When the (11-20) surface of Ga2PBi (R3m) (8.4 Å film) is calculated with DFT (PBE), the ionisation energy is 4.47 eV.

When the Pb$_{Bi}$ defect in CsBi$_{2}$ (Fd$\bar{3}$m) (1/16 substitution) is calculated with DFT (r2SCAN), the density of states within about 0.4 eV of the Fermi energy is 0.435 states/eV per atom.

When the (010) surface of CoNiGeSi (Pmc21) (11.8 Å film) is calculated with DFT (PBE), the density of states within about 0.2 eV of the Fermi energy is 0.379 states/eV per atom.

We ran DFT (r2SCAN) on the (001) facet of stannic sulfide (Fd$\bar{3}$m) (10.5 Å slab) and found that its mean nearest-neighbour distance is 2.525 angstrom, its distance between the top and bottom atomic planes of the slab is 8.311 angstrom and its shortest nearest-neighbor distance is 2.466 angstrom.

When the (100) facet of D022-ordered CrNi$_{3}$ (6.9 Å slab) is calculated with DFT (PBE) (remark: not the ground state), the net magnetic moment μ is 0.37 μB per atom.

We ran DFT (PBE) on the Sb$_{Sn}$ defect in cubic barium metastannate (1/8 substitution) (remark: doubtful) and found that its ΔE$_{sub}$ is 0.52 eV.

We ran CHGNet 0.3.0 (machine-learned potential) on the (100) facet of Sr$_{2}$Pt$_{2}$Cd (Immm) (4.5 Å slab) and found that its specific surface energy is 0.46 J/m^2.

When the (001) facet of rock-salt silver monochloride (16.6 Å slab) is calculated with DFT (PBEsol), the electron affinity (EA) is 4.67 eV. Experimentally, AgCl (Fm-3m) has an electron affinity of 3 eV.

When a freestanding sheet of boron monophosphide (P$\bar{6}$m2) (1-layer slab) is calculated with rev-vdW-DF2, the energy of cleavage is 0.33 J/m^2.

When Si$_{4}$GeC$_{3}$ (P3m1) is calculated with SevenNet-l3i5 (machine-learned potential) (remark: doubtful: it relaxed to a cell whose proportions differ from the given one's by over 8%), the formation energy is -0.01 eV/atom.

We ran DFT (PBEsol) on the (001) facet of sodium trifluorozincate (Pnma) (8.1 Å slab) and found that its mean nearest-neighbour distance is 2.044 angstrom, its distance between the top and bottom atomic planes of the slab is 7.183 angstrom and its shortest nearest-neighbor distance is 1.894 angstrom.

We ran DFT (LDA) on the neutral H$_{i}$ defect in La$_{5}$Sn$_{3}$ (P6$_{3}$/mcm) (supercell size: 32 atoms, chemical potential limit: La-rich) (remark: doubtful: it includes the strain energy of another functional's geometry) and found that its E$_{form}$ is -1.00 eV.

When the neutral V$_{Si}$ defect (site 3 of 4) in TiNbSi$_{4}$ (Amm2) (30 atoms/cell) is calculated with vdW-DF-cx, the density of states within about 0.4 eV of the Fermi energy is 0.332 states/eV per atom.

We ran MACE-MPA-0 (machine-learned potential) on a neutral S vacancy in ZnS (Imm2) (under +0.75% of biaxial strain in the (110) plane, 32-atom cell, Zn-rich) and found that its E$_{form}$ is 2.18 eV.

When a (11-20) film of CdHgTe2 (about 7 Å thick ({110} on the underlying cubic axes)) is calculated with HSE06@PBE, the electron affinity (EA) is 3.90 eV.

We ran DFT (PBEsol) on the (110) facet of Sn$_{2}$S$_{3}$Se (Imm2) (10.5 Å slab) and found that its specific surface energy is 0.35 J/m^2.

When r-BN (R3m) is calculated with LDA (VWN), the hole conductivity effective mass (directional harmonic mean) is 0.903 m₀.

When the (10$\bar{1}$0) facet of TiNb$_{3}$Ru$_{6}$Al$_{2}$ (P$\bar{3}$m1) (7.5 Å slab) is calculated with DFT (r2SCAN), the density of states within about 0.2 eV of the Fermi energy is 0.618 states/eV per atom.

We ran DFT (PBE) on the (110) facet of CsCl-type MgRh (6.6 Å slab) and found that its E$_{vac}$ − E$_{F}$ is 4.37 eV.

We ran DFT (PBEsol) on Ag2SbPS6 (Cm) and found that its formation energy is -0.09 eV/atom.

We ran DFT (LDA) on a sheet of MgSiTe3 (R3m, No. 160) (number of layers: 2) and found that its density of states within about 0.2 eV of the Fermi energy is 0.463 states/eV per atom.

We ran DFT (r2SCAN) on Ta$_{6}$CN$_{5}$ (Amm2) and found that its formation energy is -1.22 eV/atom.

We ran rVV10 on the K$_{Ba}$ defect in cubic barium dichloride (12.5% K doping) and found that its computed largest gap near E$_{F}$ is 5.029 eV and its computed energy of the lowest unoccupied state relative to the highest occupied state is 0.000 eV.

When the (110) surface of chalcopyrite CuInSe2 (I-42d) (4.1 Å film) is calculated with HSEsol, the ionisation energy is 5.94 eV. Experiment gives CuInSe2 (I-42d) an ionisation energy of 5.65 eV (single crystal, (011) face, photoelectron spectroscopy).

We ran hybrid DFT (HSE06) on a sheet of BSb and found that its electron affinity (EA) is 4.13 eV.

We ran r2SCANh on the (11$\bar{2}$0) facet of Ti$_{2}$Pt$_{2}$GeSi (R3m) (10.4 Å slab) and found that its electron affinity (EA) is 3.92 eV.

When the Nb$_{Cr}$ defect in full-Heusler CrCo$_{2}$Si (1/8 substitution) is calculated with DFT (PBEsol), the density of states within about 0.4 eV of the Fermi energy is 0.687 states/eV per atom, the spin polarization near the Fermi level is 61.89 %, the total magnetization of the cell is 31 μ_B and the largest local magnetic moment (spin contribution) is 1.986 μ_B.

When the (11$\bar{2}$0) facet of InAlNSb (P3m1) (7.8 Å slab) is calculated with DFT (PBEsol), the specific surface energy is 0.21 J/m^2.

When the (110) facet of zinc-blende aluminium nitride (9.3 Å slab) is calculated with DFT (r2SCAN), the mean nearest-neighbour distance is 1.841 angstrom, the distance between the top and bottom atomic planes of the slab is 7.683 angstrom and the shortest nearest-neighbor distance is 1.779 angstrom.

We ran DFT (LDA) on the N$_{S}$ defect (site 2 of 4) in SnPtS$_{4}$ (P3m1) (25% N doping) (remark: doubtful) and found that its total magnetization of the cell is 0.354 μ_B and its largest local magnetic moment (spin contribution) is 0.121 μ_B.

We ran DFT (PBEsol) on the neutral Al$_{Co}$ defect in CoAgAl$_{2}$ (P4/mmm) (biaxially strained by -2.4% in the (001) plane (ordered-cell indices), supercell of 32 atoms) and found that its average nearest-neighbor outward relaxation at the defect site is 0.127 angstrom and its maximum host-atom displacement Δr$_{max}$ is 0.133 angstrom.

When the (0001) facet of D024 HfPd$_{3}$ (7.0 Å slab) is calculated with DFT (PBE), the E$_{vac}$ − E$_{F}$ is 4.88 eV.